First-principles data

[HSE06] RbScGeBr6 [P312]: calculated E_g = 3.87 eV
[LAK] TaW2Mo5 [I4/mmm]: calculated E_g = 0.00 eV
[WC] Ag2GaTlO4 [P-3m1]: calculated E_g = 0.00 eV
[HSE06] HfPbGe2O8 [P2/m]: calculated E_g = 2.14 eV
[MS1] LiYSSe [R3m]: calculated E_g = 2.30 eV
[rMS-RPBEl] NbVF6 [I4/mmm] (remark: doubtful: the run may have ended in a false, metastable or unconverged electronic or spin state): calculated E_g = 0.00 eV
[HSE06] Zr3V3C5N [P4/mmm], lattice parameters set to Ti3V3C5N values: calculated E_g = 0.00 eV
[HSE06] Ge5Si2C [P3m1], under uniaxial strain of +1.5% in the [11-20] direction, other dimensions fixed: calculated E_g = 0.00 eV
[HSE06] Nb4TaW [P2/m]: calculated E_g = 0.00 eV
[HSE06] Au2Cu2SnBi [I4mm]: calculated E_g = 0.00 eV
[r²SCAN] Al2CS [P-4m2], under an applied pressure of 6 GPa: calculated E_g = 0.78 eV
[r2SCAN+SOC] Sc4SnN2S [P-6m2]: calculated E_g = 0.00 eV
[r²SCAN] Ta2V2Si4SbP3 [I4mm]: calculated E_g = 0.00 eV
[HSE06] Y2Cu2In [Immm], lattice parameters set to Y2Ir2In values: calculated E_g = 0.00 eV
[optB88-vdW] Sn4Se3Te [R-3m], +1.5% biaxial strain parallel to (0001), zero out-of-plane strain: calculated E_g = 0.00 eV
[r²SCAN] GaAl2N3 [P3m1], at 4.5 GPa: calculated E_g = 3.60 eV [experiment: GaAl2N3 (alloy, P63mc): band gap 4.87 eV (film, optical transmittance and reflectance)]
[SCAN+rVV10] Sc4S3O4 [Amm2]: calculated E_g = 1.97 eV
[HSE06] Cd4HgS2Se3 [R3m]: calculated E_g = 0.96 eV
[r²SCAN] AgZnAsO4 [I-4] (remark: doubtful: two programs disagree under PBEsol): calculated E_g = 1.49 eV
[r2SCAN+D3(BJ)] SrIn2O4 [Pnma], -1.6% equibiaxial strain in (001): calculated E_g = 2.75 eV [experiment: unstrained SrIn2O4 (orthorhombic, Pnma): band gap 3.67 eV (powder, diffuse reflectance)]
[LDA] PdAl2 [Fm-3m], +3.6% equibiaxial strain in (001): calculated E_g = 0.00 eV
[r2SCAN+D3(BJ)-ATM] BaCaO2 [P6_3/mmc]: calculated E_g = 3.31 eV
[r2SCAN+D4] Hg2Zn3Se2Te3 [R3m], lattice parameters set to Cd2Zn3Se2Te3 values: calculated E_g = 0.00 eV
[HSEsol] Mg3ZnO4 [P3m1]: calculated E_g = 3.74 eV
[vdW-DF3-opt2] Ti3NbC [Pm-3m]: calculated E_g = 0.00 eV
[PBEsol+DMFT] MnAu5 [P-62m], shear strain of +2.25% between the [0001] and [1-100] directions: calculated E_g = 0.00 eV
[vdW-DF2] Ti2W [I4/mmm]: calculated E_g = 0.00 eV
[PBEsol] Sc2SnSe4 [C2/m] (remark: doubtful: the gap is so narrow that the bands may be crossed or inverted): calculated E_g = 0.04 eV
[PBEsol] In3BN2P2 [Pm], on the lattice of Ga3BN2P2: calculated E_g = 0.00 eV
[r²SCAN] ZrO2 [Pca2_1], shear strain of +2.4% between the [001] and [010] directions: calculated E_g = 4.37 eV [experiment: unstrained ZrO2 (phase not stated): band gap 5.8 eV]
[CAM-B3LYP] hexagonal diamond Si [P63/mmc]: calculated E_g = 3.76 eV [experiment: band gap 1.2 eV (4-layer polytype, optical transmission)]
[AM05] rock-salt ScN: calculated E_g = 0.00 eV [experiment: band gap 0.9 eV]